Calculated properties

formula & space group & system & method & remark & result & lab value \\
\hline
InGaAl5Sb7 & R3m & - & DFT (r2SCAN) & - & polycrystalline shear wave velocity 2.593 km s⁻¹; elastic Debye temperature θD 275.6 K & - \\
Ti3S4Te2 & P3m1 & - & HSE06+D3(BJ) & - & density of states N(E) averaged over approximately EF ± 0.2 eV 0.168 states/eV per atom & - \\
YIn3N4 & Pm-3m & - & DFT (LDA) & - & density of states N(E) averaged over approximately EF ± 0.2 eV 0.091 states/eV per atom; Voigt–Reuss–Hill shear modulus 110.1 GPa; E_VRH 275.3 GPa; elastic stiffness coefficient c11 313.6 GPa; elastic stiffness coefficient c12 118.4 GPa; elastic stiffness coefficient c44 119.4 GPa & - \\
Zr3SeTe5 & P3m1 & - & rev-vdW-DF2 & - & volume 29 Å3/atom & - \\
Ca2HgO2Cl2 & C2/m & - & DFT (r2SCAN) & - & formation energy per atom -2.3 eV per atom & - \\
AgInS2 & R-3m & at 16 GPa & optB88-vdW & - & density of states N(E) averaged over approximately EF ± 0.2 eV 0.138 states/eV per atom & - \\
SnSi5 & P2/c & - & PET-OMat-S (machine-learned potential) & - & volume 23 Å3/atom & - \\
Fr4Mg2TeSe3 & Cm & - & DFT (r2SCAN) & - & harmonic mean of the directional hole effective masses 1.413 m_0 & - \\
monoclinic KO3Cl & - & - & DFT-PBEsol & - & formation energy per atom -0.9 eV per atom & formation enthalpy = -397.7 kJ/mol (298.15 K, National Bureau of Standards evaluation of thermochemical measurements) \\
MgHg2S3 & Cc & uniaxial strain ∥ [010]: +2.4%, transverse dimensions constant & CAM-B3LYP & - & computed bandgap energy 4.1 eV & - \\
Ta7Cu6 & R-3m & +0.5% equibiaxial strain in (0001) & DFT-PBEsol & - & volume 15 Å3/atom & - \\
BaSnO3 & P4/mmm & on the lattice of BaTiO3 & DFT-PBEsol & - & CBM effective mass 0.23 m_0 & BaSnO3 (cubic perovskite, Pm-3m): electron mass = 0.36 m_e (film, 7.6e+20 carriers per cm³, degenerate n-type, raised by nonparabolicity) \\
Zr5In3 & Cmmm & - & DFT (r2SCAN) & - & density of states N(E) averaged over approximately EF ± 0.2 eV 0.847 states/eV per atom & - \\
Hf4VCN4 & I4mm & - & DFT (r2SCAN) & - & formation energy per atom -1.7 eV per atom & - \\
TaNbSe8 & P422 & - & DFT (LDA) & - & density of states N(E) averaged over approximately EF ± 0.2 eV 0.257 states/eV per atom & - \\
LiBaTeF & P4/nmm & - & PET-MAD-S 1.6+D3(BJ) (machine-learned potential) & without LO-TO splitting & highest-frequency Γ mode without LO–TO splitting 377 cm-1 & - \\
Y4PSe2Te & P2/m & - & MACE-MPA-0 (machine-learned potential) & - & formation energy per atom -1.7 eV per atom & - \\
AgCd2InSe4 & Cm & - & PET-OMAD-S (machine-learned potential) & - & wavenumber of the lowest-lying optical phonon at the Brillouin zone centre (negative if imaginary) 23.92 cm-1 & - \\
BaTeBr6 & C2/m & - & AM05 & - & harmonic mean of the directional hole effective masses 0.298 m_0 & - \\
BaCa3Rh6Cu2 & R3m & - & DFT-PBEsol & - & formation energy per atom -0.3 eV per atom & - \\
Ni3Cd & I4/mmm & magnetic ordering: ferromagnetic & AM05 & - & density of states N(E) averaged over approximately EF ± 0.4 eV 1.410 states/eV per atom; spin polarization near the Fermi level -31.17 %; largest single-site spin moment (m_max) 0.306 Bohr magnetons & - \\
Li2BaCd2Ge2 & R-3m & +2% uniaxial deformation along [1-100] & OFR2 & - & density of states N(E) averaged over approximately EF ± 0.2 eV 0.248 states/eV per atom & - \\
Cd2SSe & Pmmn & - & MACE-MPA-0 (machine-learned potential) & - & volume 22 Å3/atom & - \\
TiNbMo6 & P4/mmm & +4.5% shear strain between [110] and [001] & MACE-MPA-0 (machine-learned potential) & - & strain energy Es 7.003 meV atom⁻¹; shear stress σs 3.179 GPa & - \\